Task: estimate the rigid-ion Morse (force field) result for MgZn2O3 [C2221].
Answer: average volume per atom 11.8 Å³ per atom

Q: What does r²SCAN give for Rh₄UYB₄C₂ [Cmmm] (remark: doubtful)?
A: The average volume per atom is 12.3 Å³ per atom.

Q: What does PBEsol give for AgBiBaSSe₂ [Cmcm]?
A: The average volume per atom is 25.7 Å³ per atom.

Task: estimate the r²SCAN result for V3Ni2 [Fmmm].
Answer: average volume per atom 12.0 Å³ per atom

Q: What does r²SCAN give for LaLu2AlO6 [Pmn21]?
A: The average volume per atom is 13.2 Å³ per atom.

Task: estimate the r2SCAN+D3(BJ) result for HgCd₄O₅ [C2/m].
Answer: average volume per atom 13.1 Å³ per atom

Task: estimate the PET-OMAD-S (machine-learned potential) result for Au₆GeBi₂ [P3̄m1].
Answer: average volume per atom 20.0 Å³ per atom

Task: estimate the PBEsol result for BiMnCaSrO₆ [Cm].
Answer: average volume per atom 12.7 Å³ per atom

Task: estimate the SevenNet-0 (machine-learned potential) result for TlHgYMg [F4̄3m].
Answer: average volume per atom 24.5 Å³ per atom

Q: What does LDA give for Rh₃IrHf₄As₄ [P4̄3m]?
A: The average volume per atom is 17.9 Å³ per atom.

Q: What does PET-OMAD-S (machine-learned potential) give for Al₄GaInSbAs₅ [Cm]?
A: The average volume per atom is 24.7 Å³ per atom.

Task: estimate the r²SCAN result for CuFe₂Zr₃ [P4/mmm].
Answer: average volume per atom 16.2 Å³ per atom

Task: estimate the PBEsol result for Ga₅InPt₁₀ [P2/m].
Answer: average volume per atom 15.1 Å³ per atom

Experiment gives InSb (F-43m) a volume of 33.85 Å³/atom (diffraction).
Q: What does PBEsol give for InSb-IV [Cmcm]?
A: The average volume per atom is 27.0 Å³ per atom.

Q: What does PET-OMat-S (machine-learned potential) give for YZrZn6 [P-6m2]?
A: The average volume per atom is 17.5 Å³ per atom.

Q: What does r²SCAN give for Cs₄STe [R3̄m]?
A: The average volume per atom is 52.5 Å³ per atom.